Task: estimate the MACE-MPA-0 (machine-learned potential) result for InGaO3 (space group R3c) (ε_biax = +1% in the (10-10) plane).
Answer: atomic volume 11.6 Å³ per atom
In the lab, unstrained InGaO3 (P63/mmc) shows a volume of 11.42 Å³/atom (diffraction).

Q: What does PET-MAD-S 1.6 (machine-learned potential) give for Na2SnBr3I3 (space group Fmm2)?
A: The atomic volume is 41.1 Å³ per atom.